Mg3F2Br4 in I4/mmm
functional: MACE-MPA-0 (machine-learned potential)
cell volume per atom: 26 Å^3/atom

LaBi2Pb in P4/mmm
functional: r²SCAN
cell volume per atom: 31 Å^3/atom

lutetium niobate (LuNbO4) in P21
functional: PBE
cell volume per atom: 12 Å^3/atom

Y2C2IBr in Cm
functional: LDA
cell volume per atom: 22 Å^3/atom

SrCaVTaO6 in Pmmm
functional: PET-OMat-S (machine-learned potential)
cell volume per atom: 13 Å^3/atom

PbPd2As2 in P4/nmm
functional: PBE
cell volume per atom: 20 Å^3/atom

sulvanite-type copper tantalum sulfide in P-43m
functional: PBEsol
cell volume per atom: 20 Å^3/atom

Zn2CdHg3Te6 in Cm
functional: PBEsol
cell volume per atom: 32 Å^3/atom

ZrTaIr2Si2 in Pmn21
functional: PBEsol
cell volume per atom: 15 Å^3/atom

Ti5AlI2 in I4/mmm
functional: PBE+D3(BJ)
cell volume per atom: 21 Å^3/atom

HfSi2N4 in I-42d
functional: GFN1-xTB (tight binding)
remark: doubtful: it relaxed to a cell whose proportions differ from the given one's by over 8%
cell volume per atom: 12 Å^3/atom

Sn2Si3Ge5 in Cm
functional: GFN1-xTB (tight binding)
cell volume per atom: 25 Å^3/atom

MgCdSi2As4 in I-4
functional: PBE+D3
cell volume per atom: 24 Å^3/atom

baddeleyite-type titanium dioxide
functional: PBE
cell volume per atom: 10 Å^3/atom
experimental value: volume 8.68 Å³/atom (diffraction)

Cs2CdSeSO6 in R3m
functional: SevenNet-l3i5+D3(BJ) (machine-learned potential)
cell volume per atom: 19 Å^3/atom

ThSiO4 in I41/amd
functional: r²SCAN
cell volume per atom: 13 Å^3/atom
experimental value: volume 13.45 Å³/atom (diffraction)